Calculated properties

| Formula | Symmetry | Case | Functional | Remark | Result | observed |
|---|---|---|---|---|---|---|
| V2CrGaO6 | R3 | - | GGA-PBEsol | - | average volume per atom 9.7 Å³ per atom | - |
| HfTi2Ga4 | Immm | - | MACE-MPA-0 (machine-learned potential) | - | average volume per atom 16.6 Å³ per atom | - |
| Fe2Rh3Ge | P-3m1 | - | SevenNet-l3i5 (machine-learned potential) | - | C11 260.3 GPa; C12 180.0 GPa; C13 148.7 GPa; C33 319.4 GPa; C44 19.67 GPa | - |
| Co2PtGa3 | P4/mmm | on the lattice of Ru2PtGa3 | r²SCAN | - | total magnetic moment per atom 0.31 μ_B/atom | - |
| In4NAsP2 | P3m1 | - | PET-OMat-S (machine-learned potential) | - | C44 25.74 GPa; Poisson's ratio (Voigt–Reuss–Hill average) 0.298; Vickers hardness (empirical model) 4.306 GPa; polycrystalline longitudinal sound velocity 4.375 km/s; polycrystalline shear wave velocity 2.347 km/s; θD from the mean sound velocity 268.8 K | - |
| Sc2RuAu | Fm-3m | on the lattice of Sc2RuPd | r²SCAN | - | bulk modulus B 166 GPa | - |
| Hg2BeSeTe2 | P3m1 | - | PBE0 | - | calculated band-gap energy 1.06 eV | - |
| Cd3Hg2ZnSe6 | P3m1 | - | GGA-PBEsol | without LO-TO splitting | highest phonon wavenumber at q = 0 (without LO–TO splitting) 217 cm^-1 | - |
| BaCuTiH6 | F-43m | -1% uniaxial strain along [111] | GGA-PBEsol | - | mean density of states in a window of roughly ±0.2 eV centred on EF 0.766 states/eV per atom; spin polarization near EF 89.89 %; maximum local spin moment 0.817 Bohr magnetons; E(ε) − E(0) -0.864 meV/atom; uniaxial stress (tension positive) 0.158 GPa | - |
| FePt2Pd6 | C2/m | - | vdW-DF2 | - | total magnetic moment per atom 0.54 μ_B/atom | - |
| LuYTl6 | P4/mmm | - | GGA-PBEsol | - | average volume per atom 25.1 Å³ per atom | - |
| Ta5CoRu5Pt | Imm2 | - | PET-MAD-S 1.6 (machine-learned potential) | - | average volume per atom 15.3 Å³ per atom | - |
| SrNb2O6 (strontium metaniobate) | P-31m | - | HSE | - | calculated band-gap energy 5.39 eV | SrNb2O6 (P21/c): band gap = 4.18 eV (powder, UV-vis diffuse reflectance absorption edge) |
| Te3As4 | R-3m | +1.5% uniaxial strain along [0001] | rev-vdW-DF2 | - | average volume per atom 26.3 Å³ per atom | - |
| Ta2Ni3 | P4/nmm | - | GGA-PBEsol | - | calculated band-gap energy 0.00 eV | - |
| In3Al2N2As3 | R3m | +2.4% biaxial strain in the (0001) plane | SevenNet-0 (machine-learned potential) | - | average volume per atom 22.0 Å³ per atom | - |
| TiPt2Al | P4/mmm | - | HSE | - | average volume per atom 14.6 Å³ per atom | - |
| PdLi6 | R-3m | - | MS-PBEl | doubtful: it includes the strain energy of another functional's geometry | ΔHf -0.15 eV/atom | - |
| SnSiFe6Ge4 | P6/mmm | - | GGA-PBEsol | - | total magnetic moment per atom 0.61 μ_B/atom | - |
| La2Pd2Au3 | C2/m | -1.5% biaxial strain in the (010) plane | GGA-PBEsol | - | average volume per atom 20.6 Å³ per atom | - |
| Cd2HfZrN4 | Imma | Imma order with 46% unlike pairs | GGA-PBEsol | - | average volume per atom 12.6 Å³ per atom | - |
| SrS3 (strontium trisulfide) | P-421m | - | r²SCAN | - | bulk modulus B 43 GPa | - |
| TiNi4Al5 | P4/mmm | - | GGA-PBEsol | - | ΔHf -0.63 eV/atom | - |
| B5PAs3Sb | R3m | -0.5% biaxial strain in the (0001) plane | GFN1-xTB (tight binding) | - | hole eff. mass (directional harmonic avg.) 0.213 m_0 | - |